DFT results

At the DFT-PBEsol level, rhombohedral Sr2BiNbO6 in R-3, rhombohedral (lattice fixed to that of Ba2BiNbO6) shows a calculated direct band gap of 2.181 eV.

According to r²SCANh, triclinic ScBiS2 in P1, triclinic has a calculated direct band gap of 1.277 eV.

According to M06-SX, rhombohedral BaBiO3 has a calculated direct band gap of 2.578 eV.

In the lab, unstrained Cd0.75Zn0.25O (alloy, Fm-3m) shows an optical gap of 2.8 eV. At the SOGGA11-X level, monoclinic ordered Cd0.75Zn0.25O in Pm, monoclinic (+1.8% shear deformation between [001] and [010]) shows a calculated direct band gap of 3.185 eV.

According to DFT (r2SCAN), trigonal ordered Hg0.25Cd0.75S0.5Te0.5 in P3m1, trigonal (remark: doubtful: the gap is so narrow that the bands may be crossed or inverted) has a calculated direct band gap of 0.103 eV.

According to DFT-PBEsol, monoclinic Ba2BiSbO6 (under uniaxial strain of +2% in the [100] direction) has a calculated direct band gap of 2.658 eV.

At the DFT (LDA) level, tetragonal LiTaN2 in I-42d, tetragonal shows a calculated direct band gap of 2.406 eV.

According to N12-SX, ScAgSe2 in R3m (-1.5% uniaxial strain along [0001]) has a calculated direct band gap of 2.574 eV.

At the v2-sregTM level, CsRb2TaTe4 in I-42m shows a calculated direct band gap of 1.480 eV.

At the hybrid DFT (HSE06) level, Al3As2Sb in Imm2 shows a calculated direct band gap of 1.732 eV.

At the HSE06+D3(BJ) level, trigonal WSTe in P-3m1, trigonal (+1.6% biaxial strain parallel to (0001)) shows a calculated direct band gap of 1.735 eV.

At the rMS-RPBEl level, monoclinic MgPb2SnTe4 in C2/m, monoclinic (external pressure of 3 GPa) shows a calculated direct band gap of 0.584 eV.

At the GW (G₀W₀@HSE06) level, Rb2CuAuC4 in Pmmm (at 0.5 GPa) shows a calculated direct band gap of 3.681 eV.

In experiments on unstrained ZnS (zincblende, F-43m), the band gap is 3.68 eV (300 K). According to TPSSh, zinc-blende ZnS in F-43m (+4.5% shear strain between [110] and [001]) has a calculated direct band gap of 2.922 eV.

As measured, SrZnO2 (Pnma) has a band gap of 3.95 eV (nanostructure, optical absorption edge). According to LC-ωPBE, SrZnO2 in R-3m (+1.2% biaxial strain in the (0001) plane) has a calculated direct band gap of 9.859 eV.

At the GLLB-SC level, monoclinic Mg2BeHgZn2Te6 in C2, monoclinic (+2.25% shear deformation between [100] and [010]) shows a calculated direct band gap of 2.051 eV.

At the mBEEF level, cubic AgMgRhH6 in F-43m, cubic shows a calculated direct band gap of 3.868 eV.

At the DFT-PBEsol level, Lu2GeMoO8 in I-4 shows a calculated direct band gap of 2.526 eV.

According to TASK, Sn3SeTe2 in P-3m1 has a calculated direct band gap of 0.328 eV.

Measurements on NaBiS2 (alloy, Fm-3m) find a band gap of 1.4 eV (nanostructure, optical absorption). At the hybrid DFT (HSE06) level, rhombohedral NaBiS2 in R-3m, rhombohedral (lattice fixed to that of NaDyS2) shows a calculated direct band gap of 2.283 eV.

At the DSH level, Ca2SnSe3 in P-3m1 shows a calculated direct band gap of 2.090 eV.

According to HLE17, tetragonal ordered ZnSn0.5Si0.5P2 in I-4, tetragonal has a calculated direct band gap of 1.953 eV.

According to rev-vdW-DF2+SOC, trigonal TiSi2C3 in P3m1, trigonal (lattice fixed to that of TaSi2C3) has a calculated direct band gap of 1.154 eV.

At the hybrid DFT (HSE06) level, trigonal Ba3S2Se in P-3m1, trigonal (lattice fixed to that of Pb3S2Se) shows a calculated direct band gap of 2.367 eV.

According to SCAN0, cubic ZnIr2S4 in Fd-3m, cubic (lattice fixed to that of ZnIr2Se4) has a calculated direct band gap of 2.977 eV.

Experiment gives MgGeO3 (Pbca) an optical gap of 5.68 eV (polycrystal, 295 K, diffuse reflectance). At the r²SCAN+D3(BJ) level, ilmenite-type MgGeO3 in R-3, rhombohedral shows a calculated direct band gap of 5.021 eV.

At the PBE0 level, trigonal Cd3Zn3S5Se in P3m1, trigonal shows a calculated direct band gap of 2.967 eV.

At the DD-r²SCANH level, TeAsBr in P3m1 shows a calculated direct band gap of 1.597 eV.

At the hybrid DFT (HSE06) level, trigonal ScSnIO6 in P312, trigonal shows a calculated direct band gap of 2.246 eV.

According to hybrid DFT (HSE06), trigonal MgZn5O6 in P3m1, trigonal has a calculated direct band gap of 2.748 eV.

According to DD-PBE0, tetragonal Cu2ZnBr4 in I-42m, tetragonal has a calculated direct band gap of 3.466 eV.

According to hybrid DFT (HSE06), rhombohedral BaTa2As2O11 in R-3m, rhombohedral has a calculated direct band gap of 4.435 eV.